Formula, Space group, Case, Theory, Remark, Result, experimental value
VNbC, I-4m2, -, r²SCAN, -, D(E) averaged from about 0.2 eV below to about 0.2 eV above E_F 0.822 states/eV per atom; orientationally averaged unscreened plasma frequency 3.343 eV; unscreened plasma energy in the basal plane 3.604 eV; c-axis Drude plasma frequency 2.749 eV; orientationally averaged ρλ figure of merit 11.55 10⁻¹⁶ Ω m²; (ρλ)_ab 10.01 10⁻¹⁶ Ω m², -
Pt2Al3, P-3m1, at 5 GPa, LDA, -, D(E) averaged from about 0.2 eV below to about 0.2 eV above E_F 0.173 states/eV per atom, -
TaMoN2, Imm2, -, PBE, -, D(E) averaged from about 0.2 eV below to about 0.2 eV above E_F 0.341 states/eV per atom; average electron speed at the Fermi level 5.032 10⁵ m/s, -
HfNbC2, P4/mmm, on the lattice of TaNbC2, PBE, -, D(E) averaged from about 0.2 eV below to about 0.2 eV above E_F 0.293 states/eV per atom; average electron speed at the Fermi level 7.121 10⁵ m/s, -
TaVCN, P3m1, on the lattice of TaNbCN, WC, -, D(E) averaged from about 0.2 eV below to about 0.2 eV above E_F 0.865 states/eV per atom; average electron speed at the Fermi level 2.389 10⁵ m/s; spin polarization P close to the Fermi level -1.73 %; maximum atom-resolved spin moment 0.662 Bohr magnetons, -
bcc vanadium, -, at 12 GPa, PBEsol, -, D(E) averaged from about 0.2 eV below to about 0.2 eV above E_F 1.607 states/eV per atom; average electron speed at the Fermi level 4.361 10⁵ m/s; orientationally averaged unscreened plasma frequency 8.937 eV; orientationally averaged ρλ figure of merit 3.193 10⁻¹⁶ Ω m², V (Im-3m) at ambient pressure: plasma energy = 5.16 eV (Drude fit by eye to infrared optical constants)
dibarium nitride, R-3m, +1.2% biaxial strain in the (0001) plane, PBEsol, -, D(E) averaged from about 0.2 eV below to about 0.2 eV above E_F 0.657 states/eV per atom; average electron speed at the Fermi level 2.771 10⁵ m/s; orientationally averaged unscreened plasma frequency 2.180 eV; unscreened plasma energy in the basal plane 2.557 eV; c-axis Drude plasma frequency 1.085 eV; orientationally averaged ρλ figure of merit 30.67 10⁻¹⁶ Ω m², -
B2 ScAg, Pm-3m, -, WC, -, D(E) averaged from about 0.2 eV below to about 0.2 eV above E_F 0.820 states/eV per atom; average electron speed at the Fermi level 4.481 10⁵ m/s, -
L12 LaPd3, Pm-3m, -, r²SCAN, doubtful, D(E) averaged from about 0.2 eV below to about 0.2 eV above E_F 0.233 states/eV per atom, -
NaCl-type lanthanum monosulfide, -, at 1 GPa, r²SCAN, -, D(E) averaged from about 0.2 eV below to about 0.2 eV above E_F 0.542 states/eV per atom; average electron speed at the Fermi level 7.365 10⁵ m/s; orientationally averaged unscreened plasma frequency 5.887 eV; orientationally averaged ρλ figure of merit 11.19 10⁻¹⁶ Ω m², -
hcp ruthenium, -, at 1.5 GPa, PBEsol, -, D(E) averaged from about 0.2 eV below to about 0.2 eV above E_F 0.758 states/eV per atom; average electron speed at the Fermi level 7.035 10⁵ m/s; isotropic shear modulus μ (Hill approximation) 217.8 GPa; VRH Young's modulus 542.9 GPa; elastic constant C11 639.1 GPa; elastic constant C12 214.2 GPa, "Ru (hcp, P63/mmc) at ambient pressure: shear modulus = 173 GPa (298 K, annealed), Young's modulus = 413.8 GPa, C11 = 562.6 GPa; Ru (hexagonal, P63/mmc) at ambient pressure: C12 = 187.4 GPa (single crystal, 293 K, ultrasonic)"
lithium, Im-3m, -, optB88-vdW, -, D(E) averaged from about 0.2 eV below to about 0.2 eV above E_F 0.476 states/eV per atom; average electron speed at the Fermi level 8.402 10⁵ m/s; orientationally averaged unscreened plasma frequency 6.777 eV; orientationally averaged ρλ figure of merit 9.325 10⁻¹⁶ Ω m², plasma energy = 6.4 eV (by fitting optical data)
A15 V3Au, -, -, r²SCAN+SOC, -, D(E) averaged from about 0.2 eV below to about 0.2 eV above E_F 1.624 states/eV per atom, -
NaTl-type LiZn, -, -, PBEsol, -, D(E) averaged from about 0.2 eV below to about 0.2 eV above E_F 0.305 states/eV per atom; average electron speed at the Fermi level 10.14 10⁵ m/s; isotropic shear modulus μ (Hill approximation) 30.32 GPa; VRH Young's modulus 75.31 GPa; elastic constant C11 66.23 GPa; elastic constant C12 39.84 GPa, -
HfNi2Sn, Fm-3m, on the lattice of TiNi2Sn, PBEsol, -, D(E) averaged from about 0.2 eV below to about 0.2 eV above E_F 0.481 states/eV per atom; average electron speed at the Fermi level 4.215 10⁵ m/s; isotropic shear modulus μ (Hill approximation) 72.51 GPa; VRH Young's modulus 197.7 GPa; elastic constant C11 291.0 GPa; elastic constant C12 215.5 GPa, -
CdTe, P63/mmc, -, MS2, -, D(E) averaged from about 0.2 eV below to about 0.2 eV above E_F 0.184 states/eV per atom; average electron speed at the Fermi level 4.913 10⁵ m/s, -
Nb4CN3, P4/mmm, -, r²SCAN, -, D(E) averaged from about 0.2 eV below to about 0.2 eV above E_F 0.442 states/eV per atom; isotropic shear modulus μ (Hill approximation) 160.8 GPa; VRH Young's modulus 413.0 GPa; elastic constant C11 530.3 GPa; elastic constant C12 294.5 GPa; elastic constant C13 135.5 GPa, -
Ti3AlC, Pm-3m, -0.75% biaxial strain in the (001) plane, r²SCAN, -, D(E) averaged from about 0.2 eV below to about 0.2 eV above E_F 0.555 states/eV per atom; orientationally averaged unscreened plasma frequency 3.186 eV; unscreened plasma energy in the basal plane 3.132 eV; c-axis Drude plasma frequency 3.290 eV; orientationally averaged ρλ figure of merit 16.19 10⁻¹⁶ Ω m²; (ρλ)_ab 16.69 10⁻¹⁶ Ω m², -
TaW7, Im-3m, -, rVV10, -, D(E) averaged from about 0.2 eV below to about 0.2 eV above E_F 0.420 states/eV per atom, -
TaW2, I4/mmm, -, r²SCAN, -, D(E) averaged from about 0.2 eV below to about 0.2 eV above E_F 0.381 states/eV per atom; average electron speed at the Fermi level 7.885 10⁵ m/s; isotropic shear modulus μ (Hill approximation) 124.6 GPa; VRH Young's modulus 325.0 GPa; elastic constant C11 474.9 GPa; elastic constant C12 182.2 GPa, -
δ-titanium hydride, Fm-3m, at 6 GPa, SCAN, -, D(E) averaged from about 0.2 eV below to about 0.2 eV above E_F 0.523 states/eV per atom; average electron speed at the Fermi level 2.043 10⁵ m/s, -
LaAg, Pm-3m, -, PBEsol, -, D(E) averaged from about 0.2 eV below to about 0.2 eV above E_F 1.071 states/eV per atom; average electron speed at the Fermi level 4.671 10⁵ m/s; isotropic shear modulus μ (Hill approximation) 13.82 GPa; VRH Young's modulus 38.39 GPa; elastic constant C11 65.70 GPa; elastic constant C12 53.60 GPa, "C11 = 60.3 GPa (270 K, elastic constant measurement), C12 = 43.2 GPa (270 K, elastic constant measurement)"
WMo, P2_1/m, on the lattice of TiMo, r²SCAN, -, D(E) averaged from about 0.2 eV below to about 0.2 eV above E_F 0.484 states/eV per atom; average electron speed at the Fermi level 7.532 10⁵ m/s; orientationally averaged unscreened plasma frequency 7.776 eV; orientationally averaged ρλ figure of merit 7.596 10⁻¹⁶ Ω m², -
Pd, Fm-3m, +2.4% uniaxial strain along [001], PBE, -, D(E) averaged from about 0.2 eV below to about 0.2 eV above E_F 2.249 states/eV per atom; average electron speed at the Fermi level 2.768 10⁵ m/s; orientationally averaged unscreened plasma frequency 6.970 eV; unscreened plasma energy in the basal plane 6.977 eV; c-axis Drude plasma frequency 6.955 eV; orientationally averaged ρλ figure of merit 4.293 10⁻¹⁶ Ω m², "unstrained Pd (Fm-3m): plasma energy = 6.5 eV (crystalline, Drude fit), plasma energy = 5.5 eV"
titanium monosulfide, P-6m2, -, PBEsol, -, D(E) averaged from about 0.2 eV below to about 0.2 eV above E_F 0.189 states/eV per atom; average electron speed at the Fermi level 2.262 10⁵ m/s; isotropic shear modulus μ (Hill approximation) 112.2 GPa; VRH Young's modulus 271.7 GPa; elastic constant C11 249.0 GPa; elastic constant C12 87.33 GPa, -
TiMoCu2, P4mm, -, PBEsol, -, D(E) averaged from about 0.2 eV below to about 0.2 eV above E_F 1.049 states/eV per atom; average electron speed at the Fermi level 2.136 10⁵ m/s; orientationally averaged unscreened plasma frequency 3.464 eV; unscreened plasma energy in the basal plane 3.578 eV; c-axis Drude plasma frequency 3.224 eV; orientationally averaged ρλ figure of merit 11.31 10⁻¹⁶ Ω m², -
ε-hafnium dihydride, I4/mmm, -0.8% biaxial strain in the (001) plane, LDA, -, D(E) averaged from about 0.2 eV below to about 0.2 eV above E_F 0.180 states/eV per atom; average electron speed at the Fermi level 4.789 10⁵ m/s; orientationally averaged unscreened plasma frequency 4.044 eV; unscreened plasma energy in the basal plane 3.990 eV; c-axis Drude plasma frequency 4.150 eV; orientationally averaged ρλ figure of merit 18.16 10⁻¹⁶ Ω m², -
titanium aluminide, Pnma, -, r²SCAN, -, D(E) averaged from about 0.2 eV below to about 0.2 eV above E_F 0.569 states/eV per atom, -
NbHfCN, P4/mmm, -, PBE+SOC, -, D(E) averaged from about 0.2 eV below to about 0.2 eV above E_F 0.355 states/eV per atom; average electron speed at the Fermi level 7.926 10⁵ m/s, -
TiMoC, I-4m2, -, PW91, -, D(E) averaged from about 0.2 eV below to about 0.2 eV above E_F 0.598 states/eV per atom, -
D022 NbAl3, I4/mmm, -, LDA, -, D(E) averaged from about 0.2 eV below to about 0.2 eV above E_F 0.158 states/eV per atom; average electron speed at the Fermi level 2.955 10⁵ m/s, -
rock-salt HfN, Fm-3m, "+1.6% uniaxial strain along [110], other dimensions held", PBEsol, -, D(E) averaged from about 0.2 eV below to about 0.2 eV above E_F 0.306 states/eV per atom; average electron speed at the Fermi level 10.79 10⁵ m/s; orientationally averaged unscreened plasma frequency 9.204 eV; orientationally averaged ρλ figure of merit 6.502 10⁻¹⁶ Ω m²; ΔE vs. the undeformed cell 4.378 meV/atom; tension-positive uniaxial stress 7.510 GPa, "HfN (Fm-3m): plasma energy = 8.01 eV (film, 295 K, Drude-Lorentz fit to published optical spectra)"